Calculated properties

Calculations on antiferrodistortive TiSrO$_{3}$ (-1% [100] uniaxial strain) with r2SCAN yield an average volume per atom of 11.9 A^3/atom. In experiments on unstrained TiSrO3 (I4/mcm), the volume is 11.84 Å³/atom (diffraction).

With PET-OMAD-S (machine-learned potential), we obtain for Al$_{4}$Ga$_{2}$La (Cmmm) an average volume per atom of 18.8 A^3/atom.

Calculations on NaCu2 (Fd-3m) with r2SCAN yield an average volume per atom of 15.2 A^3/atom.

Calculations on Ga2AsP (P-4m2) (3 + 3 superlattice) with PET-OMat-S (machine-learned potential) yield an average volume per atom of 22.3 A^3/atom.

With PBEsol, we obtain for VLuYAsO$_{8}$ (I$\bar{4}$m2) an average volume per atom of 12.8 A^3/atom.

Calculations on Ag2Al2STe2Se (C2) with PBEsol yield an average volume per atom of 25.7 A^3/atom.

Calculations on Y2FeZnC (P4/mmm) (+1.2% uniaxial strain along [110]) with HSE12s yield an average volume per atom of 17.8 A^3/atom.

With TM, we obtain for Ir$_{4}$YCa (F$\bar{4}$3m) an average volume per atom of 17.6 A^3/atom.

With r²SCAN+rVV10, we obtain for PbS$_{2}$ (Pa$\bar{3}$) an average volume per atom of 27.2 A^3/atom.

With r2SCAN, we obtain for ZrHfCSe (R3m) an average volume per atom of 16.1 A^3/atom.

With LDA, we obtain for NiZrGe half-Heusler (under biaxial strain of +3% in the (001) plane) an average volume per atom of 16.6 A^3/atom.

With PBEsol, we obtain for Mo$_{2}$W$_{2}$TiC$_{5}$ (P3m1) an average volume per atom of 10.3 A^3/atom.

Calculations on Ca2SF2 (I4/mmm) with PET-MAD-S 1.6+D3(BJ) (machine-learned potential) yield an average volume per atom of 16.4 A^3/atom.

Calculations on PdTe (Cmcm) with PBEsol yield an average volume per atom of 21.0 A^3/atom. In experiments on PdTe (P63/mmc), the volume is 21.17 Å³/atom (diffraction).

With TM, we obtain for NaF$_{2}$H (P6$_{3}$/mmc) an average volume per atom of 11.4 A^3/atom. Experimentally, NaF2H (R-3m) has a volume of 11.98 Å³/atom (diffraction).

With r²SCAN+SOC, we obtain for ordered InP$_{0.4}$As$_{0.4}$Sb$_{0.2}$ (R3m) an average volume per atom of 28.6 A^3/atom.

Calculations on Ag$_{2}$BaSiSe$_{4}$ (I$\bar{4}$2m) (under biaxial strain of +1.5% in the (001) plane) with PBEsol yield an average volume per atom of 25.4 A^3/atom.

Calculations on AuNi$_{4}$ (R$\bar{3}$m) (at a pressure of 6 GPa) with r2SCAN yield an average volume per atom of 11.9 A^3/atom.

Calculations on AlZnCuBa (R3m) with SevenNet-0 (machine-learned potential) yield an average volume per atom of 24.4 A^3/atom.

With LDA, we obtain for ordered Mg$_{0.2}$Cd$_{0.2}$Zn$_{0.6}$O (Imm2) an average volume per atom of 12.1 A^3/atom.

Calculations on Mg6HgSe3Te4 (R3m) with LDA yield an average volume per atom of 30.1 A^3/atom.

With PBEsol, we obtain for φ-In$_{2}$Ag (I4/mcm) an average volume per atom of 21.8 A^3/atom. When it is measured, the volume is 22.17 Å³/atom (diffraction).

Calculations on Ba$_{4}$SeSH$_{4}$ (Cmmm) with LDA yield an average volume per atom of 22.0 A^3/atom.

Calculations on CdIn2SiO6 (R3) (+1.5% biaxial strain in the (0001) plane) with PBEsol yield an average volume per atom of 11.6 A^3/atom.